Calculated properties

rhombohedral Pb4 Se3 Sn1 Te2 (space group R3m, no. 160) ((11-20) biaxial strain, ε = -1.5%) was studied in DFT (PBEsol), where its computed band gap equals 0.00 eV.
Within PBEsol+SOC, trigonal Cu3 Na3 Ni1 O6 Zn2 (space group P31m, no. 157) is found to have a net spin moment of 0.13 Bohr magnetons per atom.
orthorhombic Ag3 Ni5 (space group Fmmm, no. 69) was studied in EAM (force field), where its volume per atom equals 13.8 Å3/atom.
Within B1WC, Sr4MgO5 (space group I4/m) is found to have a volume per atom of 15.3 Å3/atom.
tetragonal Mn1 Pd1 (space group P4/mmm, no. 123) (6 GPa) was studied in OFR2 (remark: not the ground state), where its volume per atom equals 14.1 Å3/atom. In experiments on Mn1 Pd1 (P4/mmm) at ambient pressure, the volume is 14.84 Å³/atom (diffraction).
monoclinic F2 Ge1 H2 (space group C2/m, no. 12) was studied in MS2, where its computed band gap equals 2.63 eV.
Within hybrid DFT (HSE06), hexagonal Ag2 Ba1 Ga3 (space group P6/mmm, no. 191) is found to have a ΔEf of -0.29 eV/atom.
Within DFT (r2SCAN), cubic Cu3 Mo1 (space group Fm-3m, no. 225) is found to have a density ρ of 9.436 g/cc, an average nearest-neighbor distance of 2.540 Å, an a of 5.865 Å and an average distance from the Mo site to its 8 nearest neighbors of 2.540 Å.
Within PBEsol+DMFT, 2H-vanadium disulfide is found to have a largest long-lived d-shell local moment in the paramagnetic state of 0.471 μ_B, a maximum equal-time d-shell moment of 1.795 μ_B and a quasiparticle mass renormalisation of 1.497.
Within BEEF-vdW, Pb2In2S3Po2 (space group P-3m1) (+0.8% biaxial strain in the (0001) plane) is found to have a ΔE vs. the undeformed cell of 0.543 meV atom⁻¹ and a mean biaxial stress (tension positive) of 0.462 GPa.
Within HSE06+BSE, hexagonal N (nitrogen) (space group P63/mmc, no. 194) (1 GPa) is found to have a binding energy Eb of the lowest-energy direct exciton of 5.482 eV, a lowest bright exciton energy of 7.320 eV, an optical absorption threshold at 10 per micron of 7.163 eV, a reflectance R at λ = 589 nm of 3.222 % and a refractive index at 589 nm of 1.438. When N2 (solid) at ambient pressure is measured, the refractive index is 1.22 (at 488 nm, 60 K).
monoclinic Au1 Cd1 K1 S2 (space group P2/c, no. 13) was studied in hybrid DFT (HSE06), where its computed band gap equals 3.01 eV.
Mn3Co4Ge (space group P4/mmm) was studied in BEEF-vdW, where its electronic density of states near the Fermi level (within about 0.4 eV) equals 0.671 states/eV per atom, its DOS spin polarization near EF equals 68.15 % and its maximum local spin moment equals 3.090 μ_B.
Within PBEsol+SOC, MnFe2PdNi2 (space group P4mm) is found to have an electronic density of states near the Fermi level (within about 0.2 eV) of 0.848 states/eV per atom, a maximum local spin moment of 3.515 μ_B and a largest magnitude of the atomic orbital moment μL of 0.067 μ_B.
Within AM05, orthorhombic K1 La2 Mn1 O5 (space group Immm, no. 71) (ferromagnetic alignment) is found to have a volume per atom of 15.2 Å3/atom.
tetragonal Cu1 F6 Ta1 (space group P42/mcm, no. 132) was studied in DFT (PBEsol) (remark: doubtful), where its reciprocal of the direction-averaged inverse hole effective mass equals 3.767 m0.
Within hybrid DFT (HSE06), orthorhombic NaH2PO4 (sodium phosphate monobasic) (space group Fdd2, no. 43) is found to have a ΔEf of -1.90 eV/atom. When NaH2PO4 (P21/c) is measured, the formation enthalpy is -1536.8 kJ/mol (298 K).
rhombohedral Ba2 Br1 Sb1 (space group R-3m, no. 166) was studied in hybrid DFT (HSE06), where its bulk modulus K equals 21 GPa.
trigonal Mo2 Si1 (space group P-31m, no. 162) was studied in DFT (LDA), where its electronic density of states near the Fermi level (within about 0.2 eV) equals 0.458 states/eV per atom.
Within TASK, trigonal Al4 As3 Ga2 N3 (space group P3m1, no. 156) is found to have an electronic density of states near the Fermi level (within about 0.4 eV) of 0.038 states/eV per atom.
Within DD-r2SCANH, triclinic C6H6N4O2 (space group P-1, no. 2) (4 GPa) is found to have a computed direct band gap of 5.361 eV.
rhombohedral Co3 Ge1 Ru1 Si3 (space group R3, no. 146) ((0001) biaxial strain, ε = -3%) was studied in DFT (PBEsol), where its volume per atom equals 11.2 Å3/atom.
Within DFT (PBEsol), cubic Li1 Lu1 Rh1 Sb1 (space group F-43m, no. 216) is found to have a computed band gap of 0.70 eV.
Within DFT (LDA), CrB-type vanadium monoboride is found to have an electronic density of states near the Fermi level (within about 0.2 eV) of 0.312 states/eV per atom and a Fermi-surface average of vF of 3.971 10⁵ m/s.